Calculated properties

NiCdSe2 in R3m, no. 160 was studied in GGA-PBE, where its net magnetic moment equals 0.25 μB per atom.

Mn3As2 in C2/m, no. 12 was studied in GGA-PBE, where its net magnetic moment equals 1.16 μB per atom. In experiments on Mn3As2 (C2/m), the saturation moment per atom is 0.1938 μB (magnetometry).

A (001)-oriented surface of brezinaite (Cr3S4) in C2/m, no. 12 (16.2 Å thick) was studied in PW91, where its net magnetic moment equals 1.23 μB per atom.

VHfSe2Te2 in Pm, no. 6 was studied in GGA-PBE, where its net magnetic moment equals 0.23 μB per atom.

A (001)-oriented surface of AuNi in C2/m, no. 12 (8.6 Å thick) was studied in GGA-PBEsol, where its net magnetic moment equals 0.23 μB per atom.

A (110)-oriented surface of tetrataenite (FeNi) (5.2 Å thick) was studied in r2SCAN meta-GGA (remark: doubtful: the k-mesh, or the interpolation on it, may be too coarse), where its net magnetic moment equals 1.87 μB per atom.

Within r2SCAN meta-GGA, a (101) slab of Fe2CaP2 (roughly 7 Å in thickness, outermost P sites occupied by As) is found to have a net magnetic moment of 0.88 μB per atom.

A (110)-oriented surface of L10 NiCo (3.4 Å thick) was studied in DFT-LDA, where its net magnetic moment equals 1.23 μB per atom.

AlZnMn2 in P4/mmm, no. 123 was studied in GGA-PBEsol, where its net magnetic moment equals 1.26 μB per atom.

Within GGA-PBE, a (0001)-oriented surface of MnLi2O2 in P-3m1, no. 164 (5.2 Å thick) is found to have a net magnetic moment of 1.00 μB per atom.

Within GGA-PBE, a (0001)-oriented surface of hcp nickel (8.2 Å thick) is found to have a net magnetic moment of 0.64 μB per atom.

A (100) slab of PdCo (slab thickness ca. 8 Å, Miller indices {110} referred to the underlying cubic lattice) was studied in r2SCAN meta-GGA, where its net magnetic moment equals 1.18 μB per atom.